crystal & space group & functional & remark & result & experiment \\
\hline
Zr3Ga5 & Cmcm & DFT-r2SCAN & metallic, and in good metals electrons carry most of the heat & κ$_{el}$ at room temperature from the Wiedemann–Franz relation 18 W m⁻¹ K⁻¹; Pugh's ratio B/G 1.99; v$_l$ 5.24 km s⁻¹; shear wave velocity 2.88 km s⁻¹; mean acoustic wave velocity 3.21 km s⁻¹; Debye temperature 366 K; minimum lattice thermal conductivity 0.90 W m⁻¹ K⁻¹ & - \\
Ti3VGe2C2 & P3m1 & DFT-r2SCAN & metallic, and in good metals electrons carry most of the heat & κ$_{el}$ at room temperature from the Wiedemann–Franz relation 19 W m⁻¹ K⁻¹; Pugh's ratio B/G 1.48; v$_l$ 7.46 km s⁻¹; shear wave velocity 4.45 km s⁻¹; mean acoustic wave velocity 4.92 km s⁻¹; Debye temperature 625 K; minimum lattice thermal conductivity 1.7 W m⁻¹ K⁻¹ & - \\
Al$_9$Pt$_3$Ca$_2$ & Cmcm, orthorhombic & DFT-r2SCAN & metallic, and in good metals electrons carry most of the heat & κ$_{el}$ at room temperature from the Wiedemann–Franz relation 37 W m⁻¹ K⁻¹; Pugh's ratio B/G 1.37; v$_l$ 6.03 km s⁻¹; shear wave velocity 3.67 km s⁻¹; mean acoustic wave velocity 4.05 km s⁻¹; Debye temperature 470 K; minimum lattice thermal conductivity 1.1 W m⁻¹ K⁻¹ & - \\
AlWTi$_2$ & Fm-3m, cubic & DFT-r2SCAN & metallic, and in good metals electrons carry most of the heat & κ$_{el}$ at room temperature from the Wiedemann–Franz relation 20 W m⁻¹ K⁻¹; Pugh's ratio B/G 2.68; v$_l$ 5.58 km s⁻¹; shear wave velocity 2.78 km s⁻¹; mean acoustic wave velocity 3.12 km s⁻¹; Debye temperature 370 K; minimum lattice thermal conductivity 0.98 W m⁻¹ K⁻¹ & - \\
Pd$_2$Si & Pnma, orthorhombic & DFT-r2SCAN & metallic, and in good metals electrons carry most of the heat & κ$_{el}$ at room temperature from the Wiedemann–Franz relation 41 W m⁻¹ K⁻¹; Pugh's ratio B/G 4.02; v$_l$ 5.12 km s⁻¹; shear wave velocity 2.21 km s⁻¹; mean acoustic wave velocity 2.50 km s⁻¹; Debye temperature 307 K; minimum lattice thermal conductivity 0.91 W m⁻¹ K⁻¹ & Pd2Si (P-62m): Debye temperature = 337 K (calorimetric, low-temperature specific heat) \\
Al$_4$RhMg$_2$Ge$_2$ & I4/mmm, tetragonal & DFT-r2SCAN & metallic, and in good metals electrons carry most of the heat & κ$_{el}$ at room temperature from the Wiedemann–Franz relation 26 W m⁻¹ K⁻¹; Pugh's ratio B/G 1.92; v$_l$ 5.91 km s⁻¹; shear wave velocity 3.28 km s⁻¹; mean acoustic wave velocity 3.65 km s⁻¹; Debye temperature 416 K; minimum lattice thermal conductivity 1.0 W m⁻¹ K⁻¹ & - \\
PtB & I4/mmm & DFT-r2SCAN & metallic, and in good metals electrons carry most of the heat & κ$_{el}$ at room temperature from the Wiedemann–Franz relation 84 W m⁻¹ K⁻¹; Pugh's ratio B/G 2.64; v$_l$ 4.93 km s⁻¹; shear wave velocity 2.47 km s⁻¹; mean acoustic wave velocity 2.77 km s⁻¹; Debye temperature 345 K; minimum lattice thermal conductivity 0.96 W m⁻¹ K⁻¹ & - \\
Zn$_6$IrCa$_2$ & P-3m1, trigonal & DFT-r2SCAN & metallic, and in good metals electrons carry most of the heat & κ$_{el}$ at room temperature from the Wiedemann–Franz relation 36 W m⁻¹ K⁻¹; Pugh's ratio B/G 2.76; v$_l$ 4.03 km s⁻¹; shear wave velocity 1.99 km s⁻¹; mean acoustic wave velocity 2.24 km s⁻¹; Debye temperature 255 K; minimum lattice thermal conductivity 0.66 W m⁻¹ K⁻¹ & - \\
CuIrLa & Imma, orthorhombic & DFT-r2SCAN & metallic, and in good metals electrons carry most of the heat & κ$_{el}$ at room temperature from the Wiedemann–Franz relation 16 W m⁻¹ K⁻¹; Pugh's ratio B/G 3.45; v$_l$ 3.89 km s⁻¹; shear wave velocity 1.78 km s⁻¹; mean acoustic wave velocity 2.01 km s⁻¹; Debye temperature 227 K; minimum lattice thermal conductivity 0.60 W m⁻¹ K⁻¹ & - \\
GaHf$_2$ & I4/mcm, tetragonal & DFT-r2SCAN & metallic, and in good metals electrons carry most of the heat & κ$_{el}$ at room temperature from the Wiedemann–Franz relation 20 W m⁻¹ K⁻¹; Pugh's ratio B/G 1.76; v$_l$ 4.27 km s⁻¹; shear wave velocity 2.43 km s⁻¹; mean acoustic wave velocity 2.70 km s⁻¹; Debye temperature 298 K; minimum lattice thermal conductivity 0.70 W m⁻¹ K⁻¹ & - \\
IrLaSiP & P4/nmm, tetragonal & DFT-r2SCAN & metallic, and in good metals electrons carry most of the heat & κ$_{el}$ at room temperature from the Wiedemann–Franz relation 17 W m⁻¹ K⁻¹; Pugh's ratio B/G 1.68; v$_l$ 5.04 km s⁻¹; shear wave velocity 2.90 km s⁻¹; mean acoustic wave velocity 3.22 km s⁻¹; Debye temperature 354 K; minimum lattice thermal conductivity 0.82 W m⁻¹ K⁻¹ & - \\
AuAgBaGe$_2$ & I-4m2, tetragonal & DFT-r2SCAN & metallic, and in good metals electrons carry most of the heat & κ$_{el}$ at room temperature from the Wiedemann–Franz relation 35 W m⁻¹ K⁻¹; Pugh's ratio B/G 1.99; v$_l$ 3.67 km s⁻¹; shear wave velocity 2.02 km s⁻¹; mean acoustic wave velocity 2.25 km s⁻¹; Debye temperature 236 K; minimum lattice thermal conductivity 0.53 W m⁻¹ K⁻¹ & - \\
Zr6N5 & C2/m & DFT-r2SCAN & metallic, and in good metals electrons carry most of the heat & κ$_{el}$ at room temperature from the Wiedemann–Franz relation 17 W m⁻¹ K⁻¹; Pugh's ratio B/G 1.82; v$_l$ 7.46 km s⁻¹; shear wave velocity 4.20 km s⁻¹; mean acoustic wave velocity 4.67 km s⁻¹; Debye temperature 589 K; minimum lattice thermal conductivity 1.6 W m⁻¹ K⁻¹ & - \\
AlNi$_6$As & P4/mmm, tetragonal & DFT-r2SCAN & metallic, and in good metals electrons carry most of the heat & κ$_{el}$ at room temperature from the Wiedemann–Franz relation 19 W m⁻¹ K⁻¹; Pugh's ratio B/G 2.26; v$_l$ 6.18 km s⁻¹; shear wave velocity 3.26 km s⁻¹; mean acoustic wave velocity 3.65 km s⁻¹; Debye temperature 488 K; minimum lattice thermal conductivity 1.4 W m⁻¹ K⁻¹ & - \\
CuInSn & F-43m & DFT-r2SCAN & metallic, and in good metals electrons carry most of the heat & κ$_{el}$ at room temperature from the Wiedemann–Franz relation 92 W m⁻¹ K⁻¹; Pugh's ratio B/G 2.69; v$_l$ 3.75 km s⁻¹; shear wave velocity 1.87 km s⁻¹; mean acoustic wave velocity 2.10 km s⁻¹; Debye temperature 226 K; minimum lattice thermal conductivity 0.54 W m⁻¹ K⁻¹ & - \\
OsDyB$_2$ & Pnma, orthorhombic & DFT-r2SCAN & metallic, and in good metals electrons carry most of the heat & κ$_{el}$ at room temperature from the Wiedemann–Franz relation 4.5 W m⁻¹ K⁻¹; Pugh's ratio B/G 1.60; v$_l$ 5.66 km s⁻¹; shear wave velocity 3.31 km s⁻¹; mean acoustic wave velocity 3.67 km s⁻¹; Debye temperature 472 K; minimum lattice thermal conductivity 1.3 W m⁻¹ K⁻¹ & - \\
ScGeTe & P4/nmm, tetragonal & DFT-r2SCAN & metallic, and in good metals electrons carry most of the heat & carrier thermal conductivity LσT at room temperature calculated with PBEsol 28 W m⁻¹ K⁻¹; Pugh's ratio B/G 1.59; v$_l$ 4.47 km s⁻¹; shear wave velocity 2.62 km s⁻¹; mean acoustic wave velocity 2.90 km s⁻¹; Debye temperature 307 K; minimum lattice thermal conductivity 0.68 W m⁻¹ K⁻¹ & - \\
L21 MnCo$_2$Ge & - & DFT-r2SCAN & metallic, and in good metals electrons carry most of the heat & carrier thermal conductivity LσT at room temperature calculated with PBEsol 67 W m⁻¹ K⁻¹; Pugh's ratio B/G 1.97; v$_l$ 6.34 km s⁻¹; shear wave velocity 3.49 km s⁻¹; mean acoustic wave velocity 3.89 km s⁻¹; Debye temperature 513 K; minimum lattice thermal conductivity 1.5 W m⁻¹ K⁻¹ & - \\
Mo$_3$V$_3$Si$_2$ & R32, rhombohedral & DFT-r2SCAN & metallic, and in good metals electrons carry most of the heat & κ$_{el}$ at room temperature from the Wiedemann–Franz relation 18 W m⁻¹ K⁻¹; Pugh's ratio B/G 1.72; v$_l$ 7.49 km s⁻¹; shear wave velocity 4.29 km s⁻¹; mean acoustic wave velocity 4.77 km s⁻¹; Debye temperature 594 K; minimum lattice thermal conductivity 1.6 W m⁻¹ K⁻¹ & - \\
Ru$_3$YB$_2$ & P6/mmm, hexagonal & DFT-r2SCAN & metallic, and in good metals electrons carry most of the heat & κ$_{el}$ at room temperature from the Wiedemann–Franz relation 20 W m⁻¹ K⁻¹; Pugh's ratio B/G 2.12; v$_l$ 6.63 km s⁻¹; shear wave velocity 3.57 km s⁻¹; mean acoustic wave velocity 3.98 km s⁻¹; Debye temperature 503 K; minimum lattice thermal conductivity 1.4 W m⁻¹ K⁻¹ & Debye temperature = 420 K (polycrystal, calorimetric, low-temperature heat capacity) \\
ScY$_6$S$_8$ & Fm-3m, cubic & DFT-r2SCAN & metallic, and in good metals electrons carry most of the heat & κ$_{el}$ at room temperature from the Wiedemann–Franz relation 24 W m⁻¹ K⁻¹; Pugh's ratio B/G 1.62; v$_l$ 6.17 km s⁻¹; shear wave velocity 3.59 km s⁻¹; mean acoustic wave velocity 3.98 km s⁻¹; Debye temperature 423 K; minimum lattice thermal conductivity 0.94 W m⁻¹ K⁻¹ & - \\
MgTi5N6 & C2/m & DFT-r2SCAN & metallic, and in good metals electrons carry most of the heat & κ$_{el}$ at room temperature from the Wiedemann–Franz relation 29 W m⁻¹ K⁻¹; Pugh's ratio B/G 1.37; v$_l$ 10.3 km s⁻¹; shear wave velocity 6.30 km s⁻¹; mean acoustic wave velocity 6.96 km s⁻¹; Debye temperature 978 K; minimum lattice thermal conductivity 2.8 W m⁻¹ K⁻¹ & - \\
VCr$_2$Te$_4$ & C2/m, monoclinic & DFT-r2SCAN & metallic, and in good metals electrons carry most of the heat & carrier thermal conductivity LσT at room temperature calculated with PBEsol 4.9 W m⁻¹ K⁻¹; Pugh's ratio B/G 1.62; v$_l$ 3.89 km s⁻¹; shear wave velocity 2.26 km s⁻¹; mean acoustic wave velocity 2.51 km s⁻¹; Debye temperature 255 K; minimum lattice thermal conductivity 0.55 W m⁻¹ K⁻¹ & - \\
Zn$_2$EuGe$_2$ & P4/nmm, tetragonal & DFT-r2SCAN & metallic, and in good metals electrons carry most of the heat & carrier thermal conductivity LσT at room temperature calculated with PBEsol 28 W m⁻¹ K⁻¹; Pugh's ratio B/G 2.05; v$_l$ 3.98 km s⁻¹; shear wave velocity 2.16 km s⁻¹; mean acoustic wave velocity 2.41 km s⁻¹; Debye temperature 267 K; minimum lattice thermal conductivity 0.64 W m⁻¹ K⁻¹ & - \\